orthorhombic NbTiO₄ (space group No. 31)
functional: r²SCAN
formation energy: -3.09 eV per atom

Sr2AuCrO4 (space group P4/mmm)
functional: PBE
remark: not the ground state
magnetic moment: 0.49 μB per atom

orthorhombic PbZrS₃ (space group No. 62), (010) biaxial strain, ε = -3.6%
functional: PBE
effective mass of electrons: 0.82 m0

trigonal InGaSb₂ (space group No. 156)
functional: PBE
remark: doubtful
polycrystalline shear modulus in the Voigt-Reuss-Hill approximation: 19.60 GPa
VRH Young's modulus: 50.48 GPa
stiffness matrix element C11: 65.36 GPa
stiffness matrix element C12: 32.78 GPa
stiffness matrix element C13: 18.61 GPa
stiffness matrix element C33: 86.79 GPa

inverse trirutile Mn₂TeO₆ (space group No. 136), uniaxial strain ∥ [110]: -1%
functional: MACE-MPA-0 (machine-learned potential)
strain energy: 0.649 meV/atom
uniaxial stress σ (positive in tension): -1.779 GPa

CoNi2Cu (space group P2/m)
functional: PBEsol
a: 4.298 Å
b lattice parameter: 2.442 Å
lattice parameter c: 4.319 Å
crystal density: 9.385 g/cc
average nearest-neighbor distance: 2.442 Å
angle β between the conventional lattice vectors a and c: 110.6 deg

monoclinic GaAlP₂ (space group No. 8), uniaxial strain ∥ [010]: +2.4%
functional: PBEsol
effective mass of electrons: 0.33 m0

Ni4SiGe3 (space group Pm), +2% uniaxial strain along [010]
functional: PBEsol
electronic density of states near the Fermi level (within about 0.2 eV): 0.271 states/eV per atom
strain energy: 1.942 meV/atom
uniaxial stress σ (positive in tension): 2.064 GPa

monoclinic Hf₂P₃I₃ (space group No. 6), (001) biaxial strain, ε = -1%
functional: rev-vdW-DF2
strain energy: 1.230 meV/atom
average in-plane stress (σxx + σyy)/2 (tensile > 0): -0.695 GPa

orthorhombic HfZr₂GeO₈ (space group No. 38)
functional: r²SCAN
mean atomic volume: 11.0 Å^3/atom

monoclinic Ga₂AlAs₃ (space group No. 8)
functional: PBEsol
formation energy: -0.35 eV per atom

Mg2AsO5 (space group Pnnm)
functional: LDA
remark: doubtful
electronic density of states near the Fermi level (within about 0.4 eV): 0.482 states/eV per atom

Ta2Nb2V3N7 (space group C2/m)
functional: PET-OMAD-S (machine-learned potential)
mean atomic volume: 9.7 Å^3/atom

A15 Nb3Ge (space group Pm-3n)
functional: rSCAN
electronic density of states near the Fermi level (within about 0.2 eV): 1.288 states/eV per atom

InGaAl2Sb4 (space group P3m1), -3% biaxial strain in the (0001) plane
functional: PBEsol
mean atomic volume: 29.1 Å^3/atom

chlorargyrite (silver monochloride)
functional: PBE
mean atomic volume: 22.0 Å^3/atom
experiment: volume 21.33 Å³/atom (diffraction)